crystal & symmetry & theory & remark & magnetic moment [μB per atom] & measured \\
\hline
Zr8Fe4B & Fd-3m & PBEsol & the magnetic order is undecided & 0.00 & - \\
inverse Heusler Mn2CoGe & F-43m & PBE & - & 0.75 & saturation moment per atom 0.7475 μB (polycrystal, 5 K, SQUID) \\